IrTi2Si2 in C2/m was studied in r2SCAN, where its volume per atom equals 15 A^3/atom.

Within r2SCAN, Fe8N7 in R-3m is found to have a largest local moment of 3.14 μ_B, a Js of 0.00 T and a Fermi-level spin polarization magnitude of 0.0 %.

BaCo2P2O8 in R-3 was studied in r²SCAN+U (remark: the magnetic order is undecided), where its total magnetic moment per atom equals 0.5 μ_B/atom.

Within r²SCAN+U+rVV10 fit to orders, mean field, CsMnCl3 in Pm-3m is found to have a mean-field Néel temperature T_N from energy mapping of 122 K.

Within r²SCAN+U, TiVO4 in Pmc21 is found to have a density of 2.83 g/cc and an E_hull (compound itself excluded from the hull) of 60 meV atom⁻¹.

Within HSE06, CaNaSb in P-62m is found to have a theoretical smallest direct band-gap energy Eg,dir of 1.49 eV.

MoCu3Cl6 in R-3 was studied in r²SCAN+rVV10, where its density equals 3.42 g/cc, its E_hull (compound itself excluded from the hull) equals 106 meV atom⁻¹ and its cohesion energy equals 3.41 eV per atom.

Within r²SCAN+rVV10, Pd2KCsF6 in Fm-3m is found to have a total magnetic moment per atom of 0.0 μ_B/atom.

Within r2SCAN, rhombohedral LiZr2P3O12 is found to have a formation enthalpy of -2.9 eV per atom.

SnNiMg in Pnma was studied in r2SCAN, where its density equals 6.16 g/cc, its cohesion energy equals 3.42 eV per atom and its electronic density of states at the Fermi level N(EF) equals 0.33 per eV per atom.

Within r²SCAN+rVV10, YCl3 in Pnma is found to have a volume per atom of 23 A^3/atom. When YCl3 (C2/m) is measured, the volume is 31.05 Å³/atom (diffraction).

Within r²SCAN+U, CrSrSiO4 in C2/c is found to have a density of 4.09 g/cc and an E_hull (compound itself excluded from the hull) of 71 meV atom⁻¹.